DFT results

Crystal & Symmetry & Case & Functional & Remark & Result & lab value \\
\hline
interface of SrZrO$_3$ with PbZrO$_3$ on NdScO$_3$(001) & - & - & a dielectric-dependent hybrid + SOC & - & hole barrier from the first layer into the second layer -1.35 eV; computed band gap E$_g$ of the first layer 5.88 eV; computed band gap E$_g$ of the second layer 3.32 eV & - \\
cubic perovskite SrCoO3 & Pm-3m & - & r²SCAN & - & cell volume per atom 11.0 A^3/atom & volume = 11.23 Å³/atom (diffraction) \\
C2/c VS4(010) on Fm-3m MgO(100) & - & - & r²SCAN+rVV10 & - & separation work 0.300 J/m²; d$_{min}$ (film–substrate) 2.68 Å; dipole potential step across the interface 0.119 eV & - \\
orthorhombic SrGa$_2$Te$_4$ (010) grown on rhombohedral Ba$_2$NF (01$\bar{1}$2), fit 2 & - & - & r²SCAN+rVV10 & - & separation work 0.909 J/m²; d$_{min}$ (film–substrate) 2.38 Å; dipole potential step across the interface 1.55 eV & - \\
B2 ErMg (111)/trigonal ThCu$_2$P$_2$ (0001) stack & - & - & r²SCAN+rVV10 with HSE06 band edges & this method failed a lab check: a barrier's change between two metals on one substrate; 4f levels left out & barrier height Φ$_{Bn}$ -0.127 eV; barrier height Φ$_{Bp}$ 0.476 eV & - \\
F-43m CdTe(110) on P-31m CdAs2O6(10-10), fit 3 & - & - & r²SCAN+rVV10 & - & separation work 0.435 J/m²; d$_{min}$ (film–substrate) 1.93 Å; dipole potential step across the interface -1.52 eV & - \\
vertical CdBr$_2$/HfS$_2$ heterostructure of monolayers & - & - & r²SCAN+rVV10 & - & interlayer binding energy per unit area 11.3 meV/Å^2; interlayer distance d 3.43 Å; interlayer dipole step -0.0681 eV & - \\
monolayer BiOBr on Cu(110) & - & - & r²SCAN+rVV10 & - & unrelaxed work of adhesion 0.549 J/m²; monolayer–substrate separation 2.41 Å; contact work function 4.43 eV; sheet-induced vacuum level shift -0.173 eV & - \\
hexagonal PrBr$_3$ (10$\bar{1}$0) grown on cubic GaAs (110), fit 3 & - & - & r²SCAN+rVV10 & - & separation work 0.184 J/m²; d$_{min}$ (film–substrate) 2.68 Å; dipole potential step across the interface -0.0990 eV & - \\
rhombohedral RbHoS$_2$ (11$\bar{2}$0) grown on cubic Si (111), fit 2 & - & - & r²SCAN+rVV10 with HSE06 band edges & 4f levels left out & hole barrier from the film into the substrate -2.07 eV; electron barrier from the substrate into the film -0.0319 eV & - \\
VZn$_2$ & I4/mmm, No. 139 & (103) surface & r²SCAN & - & surface energy per unit area 1.60 J/m² & - \\
Sn-doped Cu & - & - & r²SCAN & - & stacking-fault energy slope -6.55 mJ/m² per at.%; γ$_{SFE}$ (pure host metal) 51.1 mJ/m²; excess volume per solute atom 10.6 Å^3 & - \\
interface of InGaAs (62.5% In) with InAlAs (56.25% In) on In$_{0.625}$Al$_{0.375}$As(001) & - & - & HSE06 + SOC & - & electron barrier from the first layer into the second layer 0.512 eV; hole barrier from the first layer into the second layer 0.216 eV; computed band gap E$_g$ of the first layer 0.514 eV; computed band gap E$_g$ of the second layer 1.24 eV & - \\
orthorhombic AlTaO$_4$ (010) grown on hexagonal BeO (11$\bar{2}$0) & - & - & r²SCAN+rVV10 with HSE06 band edges & - & hole barrier from the film into the substrate 0.263 eV; electron barrier from the substrate into the film -4.35 eV & - \\
cubic LuNiSb (110) grown on hexagonal BN (0001) & - & - & r²SCAN+rVV10 with HSE06 band edges & - & hole barrier from the film into the substrate 3.70 eV; electron barrier from the substrate into the film -1.47 eV & - \\
orthorhombic Ca$_2$SnO$_4$ (010) grown on cubic MgAl$_2$O$_4$ (111) & - & - & r²SCAN+rVV10 & - & separation work 2.88 J/m²; d$_{min}$ (film–substrate) 1.69 Å; dipole potential step across the interface 1.88 eV & - \\